{"formula": "CuNiTaZn", "sg": "No. 216", "xc": "GGA-PBEsol", "mean density of states in a window of roughly ±0.4 eV centred on EF [states/eV per atom]": 0.452}
{"formula": "Al6As4GaP3", "sg": "No. 44", "case": "neutral aluminum monovacancy (site 1 of 6), cell size N_atoms = 28", "xc": "r2SCAN+D4", "theoretical width of the largest electronic gap close to EF [eV]": 1.084, "theoretical occupied-unoccupied gap [eV]": 0.000}
{"formula": "Hf2PdAg3", "sg": "P4mm", "case": "Au substituting for Pd, 1 in 4", "xc": "HISS", "mean density of states in a window of roughly ±0.4 eV centred on EF [states/eV per atom]": 0.264}
{"formula": "BaAgPdZn2", "sg": "F222", "xc": "GGA-PBEsol", "volume [Å^3/atom]": 21.2}
{"formula": "rhombohedral potassium niobium oxide", "xc": "r2SCAN+D3(BJ)-ATM", "theoretical width of the largest electronic gap close to EF [eV]": 2.689, "theoretical occupied-unoccupied gap [eV]": 2.689}
{"formula": "Ni8BC3", "sg": "P422", "xc": "r²SCAN", "density [g/cm^3]": 8.377, "mean nearest-neighbour distance [Å]": 2.069, "lattice parameter a [Å]": 4.774, "lattice parameter c [Å]": 4.492, "average distance between B and its 10 nearest neighbours [Å]": 2.126, "average distance between C and its 10 nearest neighbours [Å]": 2.109}
{"formula": "A15 AuV3", "case": "substitutional iron impurity at the vanadium site, 1/24 substitution", "xc": "GGA-PBEsol", "lattice parameter a [Å]": 4.799, "doped-site bond distance d_avg, averaged over the 14 nearest neighbours [Å]": 2.774, "change in cell volume per atom [%]": -0.584}
{"formula": "TiV5W2", "sg": "I4/mmm", "case": "Hf substituting for Ti, 1 in 4", "xc": "GAM", "mean density of states in a window of roughly ±0.4 eV centred on EF [states/eV per atom]": 1.416}
{"formula": "Al2NbRh", "sg": "No. 123", "case": "(110) surface, 8.3 Å slab", "xc": "HSE06", "mean density of states in a window of roughly ±0.2 eV centred on EF [states/eV per atom]": 0.462}
{"formula": "ScPd9Ag2", "sg": "P4/mmm", "case": "neutral Ag vacancy, 24-atom cell, from the pure elements", "xc": "OFR2", "remark": "doubtful: it includes the strain energy of another functional's geometry", "defect formation enthalpy ΔHf [eV]": 1.61}
{"formula": "SbScSe2Te", "sg": "No. 8", "case": "two-dimensional crystal, 1-layer", "xc": "r2SCAN+D3(BJ)", "theoretical band-gap energy [eV]": 0.75}
{"formula": "GeNaP", "sg": "No. 186", "case": "neutral hydrogen interstitial, cell size N_atoms = 24", "xc": "GGA-PBEsol", "theoretical width of the largest electronic gap close to EF [eV]": 0.626, "theoretical occupied-unoccupied gap [eV]": 0.000}
{"formula": "GeNiPt5Si2", "sg": "No. 119", "case": "(100) surface, 5.8 Å slab", "xc": "r²SCAN", "remark": "doubtful: the cell's symmetry or starting geometry may have kept it from a lower structure", "WF [eV]": 4.99}
{"formula": "WMo5N3", "sg": "P3m1", "case": "neutral Mo-on-W antisite, 36-atom cell, from the pure elements", "xc": "GGA-PBEsol", "defect formation enthalpy ΔHf [eV]": -0.23}
{"formula": "CuSn2", "sg": "No. 62", "case": "(001) surface, 11.7 Å slab", "xc": "SG4", "theoretical band-gap energy [eV]": 0.00}
{"formula": "Ga2Al3N5", "sg": "Imm2", "case": "Si substituting for Ga, 1 in 10", "xc": "HSE06", "theoretical width of the largest electronic gap close to EF [eV]": 4.353, "theoretical occupied-unoccupied gap [eV]": 0.000, "measured": "Ga2Al3N5 (alloy, P63mc): band gap 5.0 eV (film, 10 K, band-edge photoluminescence peak)"}
{"formula": "AuCu", "sg": "No. 141", "case": "(101) surface, 10.3 Å slab", "xc": "LDA", "WF [eV]": 5.09}
{"formula": "N2NbTa3Zr2", "sg": "No. 99", "xc": "HSE06", "volume [Å^3/atom]": 15.3}
{"formula": "Al2GaLa5", "sg": "No. 140", "case": "neutral lanthanum monovacancy (6-fold site), 32-atom simulation cell, with respect to the elemental phases", "xc": "SOGGA", "remark": "doubtful: it includes the strain energy of another functional's geometry", "defect formation enthalpy ΔHf [eV]": 1.86}
{"formula": "In6AsSb5", "sg": "P-1", "case": "Si substituting for Sb (site 3 of 3), 1 in 10", "xc": "vdW-DF2", "remark": "doubtful: it includes the strain energy of another functional's geometry", "ΔE_sub [eV]": 1.08}
{"formula": "copper aluminate (CuAl2O4)", "sg": "No. 141", "case": "substitutional cadmium impurity at the copper site, 1/4 substitution", "xc": "GGA-PBEsol", "lattice parameter a [Å]": 5.787, "lattice parameter c [Å]": 8.106, "doped-site bond distance d_avg, averaged over the 4 nearest neighbours [Å]": 2.076, "change in cell volume per atom [%]": 2.963}
{"formula": "AlF6Fe", "sg": "No. 163", "case": "neutral iron-on-aluminum antisite defect, cell size N_atoms = 48", "xc": "r²SCAN", "largest on-site spin moment [μ_B]": 4.205}
{"formula": "AgLaO8S2", "sg": "No. 164", "xc": "r²SCAN", "median energy of optical excitations [eV]": 11.58}
{"formula": "Ga3Mg2Ni", "case": "(010) slab, ~8 Å thick, indexed on the ordered crystal's axes, outermost Mg replaced by In", "xc": "LDA", "remark": "doubtful", "WF [eV]": 4.23}